First-principles data

[DFT-PBEsol] TaAs2 in P4/nmm, No. 129: calculated Eg = 0.00 eV
[DFT-r2SCAN] CaIn2SnO6 in R3: calculated Eg = 2.40 eV
[MS-PBEl] Lu4C2SbAs in P-6m2: calculated Eg = 0.00 eV
[DFT-HSE06] Ca2CuO3 in Immm, No. 71, -1% biaxial strain in the (100) plane: calculated Eg = 0.00 eV; vs experiment: unstrained Ca2CuO3 (Immm): band gap 1.7 eV (electron spectroscopy)
[DFT-HSE06] Li6OTe2 in P-3m1: calculated Eg = 2.38 eV
[evGW@r2SCAN] Ca6Se3O2 in C2/m, No. 12, +1% biaxial strain in the (001) plane: calculated Eg = 1.74 eV
[DFT-PBEsol] MgZn2WAs4 in I-42m, No. 121: calculated Eg = 0.00 eV
[DFT-HSE06] Cu2CoSiSe4 in Fmm2 (remark: doubtful): calculated Eg = 1.57 eV
[LMBJ] B2AsP in Pmc21, No. 26: calculated Eg = 1.49 eV
[HISS] PbCdS2 in P3m1: calculated Eg = 1.80 eV
[PBEsol+D3] Ba3GeS3O2 in Cmm2, No. 35: calculated Eg = 2.46 eV
[DFT-PBEsol] SrNiRuGe2 in I-4m2, No. 119, -3% biaxial strain in the (001) plane: calculated Eg = 0.00 eV
[DFT-HSE06] In2Al2As3N in Amm2: calculated Eg = 0.00 eV
[HSE03] YPd2Al in P63/mmc, +2.25% shear strain between [11-20] and [1-100]: calculated Eg = 0.00 eV
[DFT-r2SCAN] Mg6TiO8 in Fm-3m, +1.5% uniaxial strain along [001], other dimensions held: calculated Eg = 4.11 eV
[optB86b-vdW] PbWF6 in R-3, No. 148: calculated Eg = 0.00 eV